{"compound": "MgSn5O6", "space_group": "Cm", "method": "PBE+D3(BJ)", "remark": "doubtful", "one-third of the trace of the high-frequency dielectric tensor": 7.461, "orientationally averaged refractive index in the long-wavelength limit": 2.732}
{"compound": "europium ruthenium rhodium germanide Eu2RuRhGe2", "space_group": "Pmc2_1, No. 26", "method": "PBE+U", "volume [Å3/atom]": 20.5}
{"compound": "TiNbCu4", "space_group": "F-43m", "system": "+1% biaxial strain in the (001) plane", "method": "DFT (LDA)", "electronic density of states near the Fermi level (within about 0.2 eV) [states/eV per atom]": 1.671, "strain energy [meV/atom]": 1.753, "average in-plane stress (tensile positive) [GPa]": 2.278}
{"compound": "niobium chloride NbCl4", "space_group": "C2/m, No. 12", "method": "PBE+D3(BJ)", "volume [Å3/atom]": 24.4, "lab value": "volume 24.57 Å³/atom (diffraction)"}
{"compound": "Ga2GeTe4", "space_group": "R-3m, No. 166", "method": "DFT (LDA)", "electronic density of states near the Fermi level (within about 0.2 eV) [states/eV per atom]": 0.495}
{"compound": "tin phosphide SnP", "space_group": "P-3m1, No. 164", "method": "PET-MAD-S 1.6 (machine-learned potential)", "compression modulus [GPa]": 40}
{"compound": "Ga2SSe", "space_group": "P-6m2, No. 187", "system": "under uniaxial strain of -2% in the [1-100] direction", "method": "PBE+D3(BJ)", "remark": "doubtful", "electron band mass [m₀]": 0.17}
{"compound": "strontium iron tin oxide SrFe2SnO6", "space_group": "P4/mmm, No. 123", "method": "PET-OMat-S (machine-learned potential)", "polycrystalline shear modulus in the Voigt-Reuss-Hill approximation [GPa]": 68.82, "polycrystalline Young's modulus (Hill) [GPa]": 177.5, "elastic stiffness c11 [GPa]": 206.9, "elastic stiffness c12 [GPa]": 106.4, "elastic stiffness c13 [GPa]": 103.6, "elastic stiffness c33 [GPa]": 225.9}